WC predicts that monoclinic TaNb2VC2 in Cm (uniaxial strain ∥ [100]: +3.6%) has a calculated VBM–CBM gap of 0.00 eV.
GGA-PBE predicts that FeAsS in P21/c (+1% biaxial strain in the (100) plane) (remark: doubtful) has a hole conductivity effective mass (directional harmonic mean) of 1.708 m_e.
HSE06@PBE predicts that CdCl2 in Pnnm has a calculated smallest valence-to-conduction band gap at the same k-point of 4.047 eV. In experiments on CdCl2 (R-3m), the band gap is 6.4 eV (single crystal, near-normal-incidence reflectance).
SevenNet-l3i5 (machine-learned potential) predicts that monoclinic SrPbZrHfO6 in Pm has a Voigt–Reuss–Hill shear modulus of 57.80 GPa and a VRH Young's modulus of 151.2 GPa.
HSE06 predicts that ZnMnTe2 in Pmmm (+2.25% biaxial strain in the (010) plane) has a calculated VBM–CBM gap of 0.00 eV. When unstrained ZnMnTe2 (alloy, F-43m) is measured, the optical gap is 2.0 eV (UV-vis-NIR absorption edge).
GGA-PBEsol predicts that CoAg3 in Pmm2 (+3% uniaxial strain along [100], other dimensions held) (remark: doubtful) has an average band velocity magnitude at EF of 2.426 10⁵ m/s.
GGA-PBE gives orthorhombic FeVO4 in Cmmm (remark: not the ground state) a V/N of 10.1 Å³/atom. As measured, FeVO4 (Cmcm) has a volume of 11.86 Å³/atom (diffraction).
GGA-PBEsol predicts that orthorhombic LiZnF3 in Cmcm has a calculated smallest valence-to-conduction band gap at the same k-point of 4.344 eV.
GGA-PBEsol predicts that monoclinic Pd3Cd3Sb2 in Pm has an enthalpy of formation of -0.26 eV per atom.
PBE+D3(BJ) gives cubic ordered K2Se0.25S0.75 in Pm-3m an enthalpy of formation of -1.16 eV per atom.
GGA-PBEsol predicts that orthorhombic Ta2O5 in Pmmn (uniaxial strain ∥ [001]: -1%) has a hole conductivity effective mass (directional harmonic mean) of 2.154 m_e.
GGA-PBE predicts that orthorhombic ZrSnHf2Si4O16 in Immm ((001) biaxial strain, ε = -2.4%) has a d_max from Hf to its first coordination shell of 2.061 Å and a strain perpendicular to the (001) plane of 1.789 %.
PBEsol+U gives NiWO4 in P2/c (-1.5% uniaxial strain along [001]) an electron effective mass m* of 1.22 m_e.
GGA-PBE predicts that moissanite-6H (SiC) has a lattice parameter a of 3.100 Å, a c of 15.21 Å, a mass per unit volume of 3.156 g/cm^3, a mean nearest-neighbour (NN) spacing of 1.898 Å and a minimum nearest-neighbour distance for Si of 1.897 Å. As measured, it has a = 3.081, c = 15.092 Å (6H) and a density of 3.2 g/cm³ (α (6H)).
GGA-PBEsol gives Co3Pt2Cu3 in P4mm (+1.8% shear strain between [001] and [110]) a mean nearest-neighbour (NN) spacing of 2.508 Å, a smallest first-neighbour distance of cobalt of 2.429 Å and a d_max from Co to its first coordination shell of 2.697 Å.
PET-OMat-S (machine-learned potential) gives tetragonal ordered Sr0.5Ca0.5TiO3 in P4/mmm (under 7.5 GPa) a V/N of 11.5 Å³/atom.